First-principles data

Task: estimate the DD-RSH-CAM result for Mg3CdPbSeTe4 (Cm) (on the lattice of Mg3CdHgSeTe4).
Answer: theoretical smallest direct gap 2.599 eV

Task: estimate the hybrid DFT (HSE06) result for Mg2SnSe4 (Fd-3m, cubic).
Answer: theoretical smallest direct gap 0.465 eV and harmonic mean of the directional hole effective masses 0.557 mₑ

Task: estimate the hybrid DFT (HSE06) result for ordered InTe0.5Se0.5 (Fmmm, orthorhombic) (-0.75% (010) biaxial strain).
Answer: theoretical smallest direct gap 0.303 eV, E_strain 0.633 meV atom⁻¹ and mean in-plane stress σ_∥ (positive = tensile) -0.412 GPa

Q: What does DD-RSH-CAM give for C8H10ClN3O (P-1, triclinic)?
A: The theoretical smallest direct gap is 5.367 eV.

Task: estimate the hybrid DFT (HSE06) result for La3Ga5SnO14 (P321, trigonal) (-1% (0001) biaxial strain).
Answer: theoretical smallest direct gap 5.342 eV, E_strain 2.606 meV atom⁻¹ and mean in-plane stress σ_∥ (positive = tensile) -2.188 GPa
As measured, unstrained La3Ga5SnO14 (P321) has a band gap of 4.6 eV (UV-vis absorption edge).

Q: What does TM give for KBe4As2P (R-3m, rhombohedral) (keeping the RbBe4As2P lattice) (remark: doubtful: the gap is so narrow that the bands may be crossed or inverted)?
A: The theoretical smallest direct gap is 0.623 eV.

Task: estimate the hybrid DFT (HSE06) result for InGaAl2P4 (R3m, rhombohedral).
Answer: theoretical smallest direct gap 2.158 eV

Q: What does rVV10 give for C4H6N6O3 (C2/c) (+1.2% biaxial strain in the (001) plane)?
A: The theoretical smallest direct gap is 2.084 eV.

Q: What does CAM-B3LYP give for Mg5HgS4Te2 (P3m1, trigonal)?
A: The theoretical smallest direct gap is 3.980 eV.

Task: estimate the DFT (r2SCAN) result for Na2InBiI6 (R3) (+0.5% biaxial strain in the (0001) plane).
Answer: theoretical smallest direct gap 1.852 eV

Q: What does DFT (LDA) give for Na4HgP2 (R-3m, rhombohedral) (+1.5% uniaxial deformation along [0001], cell otherwise fixed)?
A: The theoretical smallest direct gap is 0.856 eV.

Q: What does optPBE-vdW give for CuSbS2 (Pnma) (at 3 GPa)?
A: The theoretical smallest direct gap is 1.063 eV.
As measured, CuSbS2 (Pnma) at ambient pressure has a smallest direct gap of 1.6 eV (300 K, optical absorption).

Task: estimate the DSH result for Au2I4BrCl (Pm, monoclinic) (keeping the Cu2I4BrCl lattice).
Answer: theoretical smallest direct gap 1.862 eV

Q: What does DFT (r2SCAN) give for IrSiP (Pmn2_1, orthorhombic) (+1.5% (010) biaxial strain)?
A: The theoretical smallest direct gap is 0.823 eV.

Q: What does PBE0 give for Cu2CdSiS2Se2 (C2, monoclinic)?
A: The theoretical smallest direct gap is 2.559 eV.

Q: What does hybrid DFT (HSE06) give for La3CuHfS7 (P6_3, hexagonal) (remark: doubtful: it relaxed to a cell whose proportions differ from the given one's by over 8%)?
A: The theoretical smallest direct gap is 3.131 eV and the harmonic mean of the directional hole effective masses is 1.125 mₑ.

Task: estimate the hybrid DFT (HSE06) result for CaAgTeF (P4/nmm, tetragonal) (+1% strain applied along the [001] axis).
Answer: theoretical smallest direct gap 2.136 eV, E_strain 0.265 meV atom⁻¹ and σ (uniaxial, tension positive) 0.513 GPa

Q: What does hybrid DFT (HSE06) give for MgGaF5 (C2/c, monoclinic)?
A: The theoretical smallest direct gap is 7.775 eV.

Task: estimate the hybrid DFT (HSE06) result for Ge3SeTe2 (P-3m1, trigonal).
Answer: theoretical smallest direct gap 0.533 eV

Q: What does HSE06+D3(BJ) give for C18H10S4 (P-1, triclinic)?
A: The theoretical smallest direct gap is 1.724 eV.

Task: estimate the DFT (r2SCAN) result for AgPbSeF (P4/nmm, tetragonal) ((001) in-plane biaxial strain of +2%, no out-of-plane cell relaxation).
Answer: theoretical smallest direct gap 1.855 eV

Q: What does DFT (PBEsol) give for MgHg2Be2S5 (I-4m2, tetragonal) (keeping the MgHg2Be2Se5 lattice)?
A: The theoretical smallest direct gap is 0.942 eV.

Task: estimate the HSEsol result for ordered Si1.5Ge0.5C (Cmc2_1, orthorhombic) (+1% uniaxial deformation along [100], cell otherwise fixed).
Answer: theoretical smallest direct gap 2.133 eV

Task: estimate the hybrid DFT (HSE06) result for a freestanding sheet of WMo2S6 (biaxially strained in plane by +3%).
Answer: theoretical smallest direct gap 1.441 eV, harmonic mean of the directional hole effective masses 2.028 mₑ, E_strain 29.10 meV atom⁻¹ and average in-plane stress σ_2D (+ tensile, − compressive) 5.092 N/m